C9H6N2OS2 (P-1): calculated and measured properties

Volume. In the lab it is 11.80 Å³/atom (293 K, diffraction). Calculations give 11.11 Å³/atom with r2SCAN+rVV10.